Calculated properties

When WNbCN in P4/mmm, tetragonal is calculated with PET-MAD-S 1.6 (machine-learned potential), the formation energy per atom is -0.29 eV atom⁻¹.

When LaTa3O9 in C2/m, monoclinic (+2% uniaxial strain along [010]) is calculated with SevenNet-0 (machine-learned potential), the strain energy is 3.353 meV/atom and the σ_uniaxial (tensile > 0) is 3.761 GPa.

We ran DFT (PBE) on Fe2CoPd in P4/mmm, tetragonal (-0.8% uniaxial strain along [100]) and found that its volume is 12.7 Å³/atom.

We ran DFT (PBE) on BaAg2Se2 in I4/mmm, tetragonal and found that its computed band gap is 0.59 eV.

We ran revTPSS on Pb2SnTiO6 in P4/mmm, tetragonal and found that its hole conductivity effective mass (directional harmonic mean) is 0.453 m_0.

When InHF2 in P4/mmm, tetragonal is calculated with DFT (PBE), the hole conductivity effective mass (directional harmonic mean) is 0.602 m_0.

We ran DFT-LDA on ScTaO4 in P-4m2, tetragonal and found that its formation energy per atom is -3.50 eV atom⁻¹.

We ran SCAN on HfVO4 in P-4m2, tetragonal and found that its maximum local spin moment is 1.103 Bohr magnetons.

We ran MACE-MPA-0 (machine-learned potential) on LaFePtSn2 in I-4m2, tetragonal and found that its formation energy per atom is -0.47 eV atom⁻¹.

When ordered GaP0.25As0.5Sb0.25 in Cm, monoclinic is calculated with DFT (r2SCAN), the hole conductivity effective mass (directional harmonic mean) is 0.116 m_0.

We ran PBE+D3(BJ) on TaSnS4 in P2/m, monoclinic and found that its density of states within about 0.2 eV of the Fermi energy is 0.411 states/eV per atom.

We ran AM05 on ordered Cs0.5Rb0.5Br4 in Pc, monoclinic (remark: doubtful) and found that its hole conductivity effective mass (directional harmonic mean) is 3.613 m_0.

When TaMoS2Te2 in P3m1, trigonal (+0.8% biaxial strain in the (0001) plane) is calculated with PBE+D3(BJ), the unit cell dimension a is 3.417 Å, the cell length c is 12.69 Å, the calculated density is 7.714 g/cm3, the average nearest-neighbor distance ⟨dNN⟩ is 2.550 Å, the shortest Mo nearest-neighbour distance is 2.436 Å and the maximum distance from Mo to its first-shell neighbors is 2.724 Å.

We ran DFT (PBEsol) on a free-standing 2D crystal of Hf3S5Se (-0.75% biaxial strain in its plane) (remark: without LO-TO splitting) and found that its highest phonon wavenumber at q = 0 (without LO–TO splitting) is 324 1/cm.

We ran optB88-vdW on δ′-Ti2N in I41/amd, tetragonal (-3% biaxial strain in the (001) plane) and found that its computed band gap is 0.00 eV.

We ran DFT (r2SCAN) on ordered Ga0.375Al0.625As in P3m1, trigonal (+2.4% biaxial strain in the (11-20) plane) and found that its perpendicular strain ε⊥ along the (11-20) normal is -1.204 %.

We ran HSE06@PBE on NaLiNb2O6 in R32 and found that its computed band gap is 4.18 eV.

When Ni4Bi3Sb in P-3m1 (P-3m1 order with 25% unlike pairs) is calculated with MACE-MPA-0 (machine-learned potential), the E − E(P-6m2 ordering) is 2.760 meV/atom.

When Cu2Al3 in P-3m1, trigonal (+1.6% biaxial strain in the (0001) plane, other dimensions held) is calculated with DFT (PBE), the density of states within about 0.2 eV of the Fermi energy is 0.293 states/eV per atom, the strain energy is 5.961 meV/atom and the average in-plane stress (σxx + σyy)/2 (tensile > 0) is 3.756 GPa.

When WAl3N4 in P-6m2 is calculated with DFT (PBEsol), the formation energy per atom is -0.80 eV atom⁻¹.

We ran DFT (PBE) on La2Mn3Ge2Si4 in Cmcm, orthorhombic and found that its formation energy per atom is -0.40 eV atom⁻¹.

In experiments on SiC (cubic, F-43m), the smallest direct gap is 6.0 eV (300 K). When 6H-SiC in P63mc, hexagonal (started as P63mc (form 2)) is calculated with hybrid DFT (HSE06), the computed direct band gap is 4.154 eV.

We ran DFT-LDA on PbZnS2 in P3m1, trigonal and found that its computed band gap is 0.54 eV.

Measurements on unstrained BaSnO3 (cubic perovskite, Pm-3m) find a band gap of 2.99 eV (single crystal, 297 K, indirect, optical transmission). We ran DFT (PBEsol) on cubic BaSnO3 in Pm-3m, cubic (+2.4% biaxial strain in the (110) plane) and found that its computed band gap is 0.24 eV.

We ran DFT-LDA on ReSSe in P63mc, hexagonal and found that its volume is 17.7 Å³/atom.

We ran DFT (PBE) on RhAl in P63/mmc and found that its density of states within about 0.2 eV of the Fermi energy is 0.679 states/eV per atom.

When BiS2 in C2/m, monoclinic (+1% biaxial strain in the (001) plane) is calculated with PBE+D3(BJ), the volume is 23.5 Å³/atom.

In the lab, CdS0.75Se0.25 (alloy, P63mc) shows a refractive index of 2.32 (film, transmission). We ran DFT (PBE) on ordered CdS0.75Se0.25 in P3m1, trigonal (-1.5% biaxial strain in the (0001) plane, other dimensions held) (remark: doubtful) and found that its relative permittivity εr (electronic contribution, averaged over directions) is 6.531 and its mean long-wavelength refractive index is 2.556.

We ran DFT (PBE) on a free-standing 2D crystal of ordered Bi2S1.5Te1.5 and found that its valence band maximum below the vacuum level is 5.77 eV.

When Pb2ZrTiO6 in P4/mmm (at 7.5 GPa) is calculated with DFT (PBEsol), the (V − V0)/V0 is -3.826 %.

When V3MnO4F4 in Ama2 is calculated with DFT (r2SCAN), the maximum local spin moment is 4.080 Bohr magnetons.

We ran PBE+D3 on a free-standing 2D crystal of SnO and found that its conduction band minimum below the vacuum level is 2.31 eV.